BeAlB, (110) surface slab, thickness t ≈ 9 Å by DFT-PBEsol → work function 4.63 eV
Ta4N5(001) (I4/m), thickness t = 6.4 Å by PET-OMat-S (machine-learned potential) → surface energy 1.15 J/m2
Co2ZrSi2(100) (I4/mmm), thickness t = 9.3 Å by DFT (r2SCAN) → work function 4.54 eV
Sb4PTe5, 2D form, middle pair by DFT-PBE (remark: doubtful) → work function 5.00 eV
Pb3ZrTi2O9 (Pmm2), substitutional antimony on the lead site (SbPb) (site 2 of 2), sublattice concentration 1/6 by SevenNet-0+D3(BJ) (machine-learned potential) → substitution energy 0.44 eV
Fe8Co4Ni3Pd (Pmm2) by DFT-PBEsol → mean distance from Pd to its 12 nearest neighbours 2.554 Å
GaAl2Sb3 (Imm2) by DFT (r2SCAN) (remark: doubtful: it includes the strain energy of another functional's geometry) → formation energy -0.24 eV/atom
MoSeTe (P63mc), sheet, 1 layer by rev-vdW-DF2 → theoretical band gap 1.32 eV
Be2B, (111) film, about 11 Å thick, with Sc for the outermost Be by DFT-PBE → density of states within about 0.2 eV of the Fermi level 0.384 states/eV per atom
TiAl (P-6m2), neutral aluminum-on-titanium antisite (AlTi), supercell of 36 atoms by revTPSS → density of states within about 0.4 eV of the Fermi level 0.930 states/eV per atom
CoAlO3(0001) (R-3), thickness t = 8.6 Å by SCAN (remark: doubtful: it includes the strain energy of another functional's geometry) → surface energy 1.91 J/m2
Fe (Fm-3m), (111) surface, 21.6 Å film by DFT (LDA) (remark: doubtful: it includes the strain energy of another functional's geometry) → surface energy 3.34 J/m2; vs lab value: Fe (bcc, Im-3m): mean surface energy 2.1 J/m²
ScZnAlO4 (R3m) by DFT (LDA) → lowest optical phonon at the zone centre (negative if imaginary) 110.1 cm⁻¹
TaSiC2 (P3m1), neutral silicon-on-carbon antisite (SiC) (site 5 of 6), supercell of 36 atoms by DFT-PBEsol → density of states within about 0.4 eV of the Fermi level 0.310 states/eV per atom
Bi2Sb2Se3Te3 (C2/m), 2D form, 2-layer slab by r2SCAN+D4 → theoretical smallest direct gap 0.549 eV
PAsO4 (Pnma), sheet, 2 layers by PBEsol+D3(BJ) → ionization energy 8.29 eV
NbRu2Al (P4/mmm) by DFT (LDA) → lattice constant a 3.057 Å, lattice constant c 6.012 Å, density 9.519 g/cm³, mean distance to the nearest neighbour 2.623 Å, shortest distance between two atoms 2.613 Å
MgSiAs2, (11-20) surface slab, ca. 10 Å thick, in the ordered crystal's own setting, outermost As sites occupied by Bi by DFT-PBEsol → theoretical smallest direct gap 0.300 eV
ordered Ga0.2Al0.8As (Imm2) by DFT (r2SCAN) (remark: doubtful: it includes the strain energy of another functional's geometry) → formation energy -0.59 eV/atom
GeP, substitutional silicon on the germanium site (SiGe) (site 3 of 3) in a sheet, sublattice concentration 1/18 by HSE06+D3(BJ) → theoretical widest gap near the Fermi level 2.442 eV, theoretical gap between filled and empty levels 2.442 eV
ordered RuGe0.5Si0.5(100) (Pmn21), thickness t = 8.9 Å by DFT-PBEsol → theoretical band gap 0.00 eV; vs lab value: bulk RuGe0.5Si0.5 (alloy, P213): band gap 0.2 eV (electrical transport)
Au (Fm-3m), (111) surface, 9.4 Å film by MS2 → work function 5.23 eV; vs lab value: work function 5.3 eV (single crystal, (111) face)
CuAl2-type CrSb2(101) (I4/mcm), thickness t = 4.3 Å by DFT-PBE → net magnetic moment 1.26 μB/atom
ScCoSi(010) (Pnma), thickness t = 5.9 Å by DFT (r2SCAN) → work function 4.07 eV